Calculated properties

When Nb2C (P-3m1) is calculated with GGA-PBE, the unit cell dimension a is 3.135 Å, the unit-cell parameter c is 4.987 Å, the theoretical density is 7.739 g/cm3, the average nearest-neighbour interatomic distance is 2.197 Å and the smallest interatomic separation is 2.197 Å. Measurements on it find a = 3.122, c = 4.964 Å (Mo2C type) and a density of 7.85 g/cm³ (Mo2C type, x-ray).
When a neutral Al-site vacancy in V3Al (Pm-3n) (32-site supercell) is calculated with GGA-PBE, the average outward movement of the atoms coordinating the defect site is -0.002 Å and the maximum change in position of a host atom is 0.035 Å.
We ran GGA-PBEsol on a (110)-oriented surface of LiNO2 (Imm2) (13.9 Å thick film) (remark: doubtful: it includes the strain energy of another functional's geometry) and found that its surface energy per unit area is 0.11 J/m2.
When a (010)-oriented surface of HfNbN2 (C2/m) (4.6 Å thick film) is calculated with GGA-PBE, the DOS within ~0.2 eV of EF is 0.728 states/eV per atom.
When the (11-20) surface of AlBAs2 (R3m) (9.3 Å film) is calculated with PBEsol+D3(BJ), the calculated energy band gap is 0.42 eV.
When a (11-20)-oriented surface of CdHgSSe (R3m) (6.5 Å thick film) is calculated with r²SCAN, the calculated Eg^dir is 1.494 eV.
We ran r2SCAN+D3(BJ) on HfZrGeSi3N8 (Pm) (remark: doubtful: it includes the strain energy of another functional's geometry) and found that its ΔHf is -1.06 eV/atom.
When a (100)-oriented surface of In2Al3P5 (Imm2) (8.0 Å thick film) is calculated with GGA-PBEsol, the electron affinity (EA) is 4.24 eV.
When a (0001)-oriented surface of AlGaO3 (R-3) (13.3 Å thick film) is calculated with GGA-PBEsol, the average nearest-neighbour interatomic distance is 1.863 Å, the distance between the top and bottom atomic planes of the slab is 11.31 Å and the smallest interatomic separation is 1.775 Å.
We ran GGA-PBE on a (010)-oriented surface of copper germanium selenide (Cc) (17.9 Å thick film) (remark: doubtful: the gap is so narrow that the bands may be crossed or inverted) and found that its calculated Eg^dir is 0.070 eV. Measurements on bulk Cu2GeSe3 (Cc) find a band gap of 0.81 eV (300 K, optical absorption edge).
We ran PBE+D3(BJ) on a (110)-oriented surface of SnSeS (Imma) (5.4 Å thick film) and found that its VBM depth below vacuum is 5.71 eV.
We ran GGA-PBE on a Te substitutional on Se (site 2 of 7) in TiPt3SSe7 (Pm) (on 1 of 14 sublattice sites) and found that its DOS within ~0.4 eV of EF is 0.197 states/eV per atom.
When a (010)-oriented surface of HfZrSi2 (Pmc21) (10.5 Å thick film) is calculated with r²SCAN, the WF is 3.90 eV.
When a neutral Ba-site vacancy (9-fold site) in Ba2CoO4 (Pnma) (28-site supercell) is calculated with GGA-PBEsol (remark: not the ground state), the calculated highest occupied to lowest unoccupied eigenvalue gap is 0.000 eV.
We ran MACE-MPA-0 (machine-learned potential) on HfWV2O8 (Pmmm) and found that its cell volume per atom is 11.7 Å³ per atom.
We ran MACE-MPA-0 (machine-learned potential) on a neutral P-site vacancy in CuAu-ordered InGaP2 (32-atom supercell, referenced to the pure elements) and found that its E_form is 2.04 eV.
We ran r²SCAN on a (11-20)-oriented surface of barium disilicide (P6/mmm) (16.4 Å thick film) (remark: doubtful: it includes the strain energy of another functional's geometry) and found that its surface energy per unit area is 0.31 J/m2.
We ran HSE on a free-standing 2D crystal of PbSnO2 (P4mm) (1L) (remark: doubtful) and found that its electron affinity (EA) is 3.00 eV.
We ran GGA-PBE on the (001) surface of InNbO4 (P2/c) (7.8 Å film) and found that its electron affinity (EA) is 4.10 eV.
We ran r²SCAN on the (110) surface of chalcopyrite CdSiAs2 (I-42d) (8.5 Å film) and found that its calculated Eg^dir is 1.034 eV. As measured, bulk CdSiAs2 (chalcopyrite, I-42d) has a band gap of 1.55 eV (298 K, direct).
When a Ge substitutional on Si in FeB-type titanium monosilicide (Pnma) (on 1 of 16 sublattice sites) is calculated with GGA-PBE, the DOS within ~0.4 eV of EF is 0.399 states/eV per atom.
When the (001) surface of Fe4Ni (I4/mmm) (21.3 Å film) is calculated with GGA-PBE, the DOS within ~0.2 eV of EF is 1.036 states/eV per atom, the spin polarisation in the vicinity of the Fermi level is -62.64 % and the maximum spin magnetic moment on a single atom is 2.855 Bohr magnetons.
We ran PW91 on a Bi substitutional on Ge (site 4 of 6) in SnGe6Pb (P3m1) (on 1 of 24 sublattice sites) and found that its DOS within ~0.4 eV of EF is 0.182 states/eV per atom.
When a neutral H interstitial in MoTe2 (P21/m) (24-atom cell, Mo-rich) is calculated with vdW-DF2 (remark: doubtful: it includes the strain energy of another functional's geometry), the E_form is 0.89 eV.
We ran HSEsol on a sheet of rhombohedral Sb2Te3 (R-3m) (1 layer) and found that its VBM depth below vacuum is 5.34 eV.
We ran GGA-PBEsol on NiPd (P4mm) and found that its unit cell dimension a is 2.662 Å and its unit-cell parameter c is 10.65 Å.
We ran PBE+D3(BJ) on a Bi substitutional on Ge in BeGeS3 (R3m) (on 1 of 7 sublattice sites) and found that its unit cell dimension a is 3.456 Å, its unit-cell parameter c is 27.58 Å, its ⟨dNN⟩ (dopant site, 6-fold coordination) is 2.665 Å and its relative change in volume per atom is 2.341 %.
When an Ag substitutional on Si (site 2 of 2) in GeSi3O8 (C2) (on 1 of 6 sublattice sites) is calculated with GGA-PBEsol, the ⟨dNN⟩ (dopant site, 4-fold coordination) is 1.945 Å and the relative change in volume per atom is 1.601 %.
When Al2InP2As (Cm) is calculated with HSEsol, the calculated energy band gap is 1.99 eV.
When Pa4S7O (P-43m) is calculated with MACE-MPA-0 (machine-learned potential) (remark: doubtful: the cell and its end members may not have kept one structure), the formation energy referenced to the Fm-3m phases of PaO2 and PaS2 is 139.1 meV per atom.
When Al3As2Bi (I-4m2) is calculated with GGA-PBE, the calculated energy band gap is 0.44 eV.
When LaOBiTe2 (P4/nmm) is calculated with HSE, the calculated energy band gap is 1.04 eV.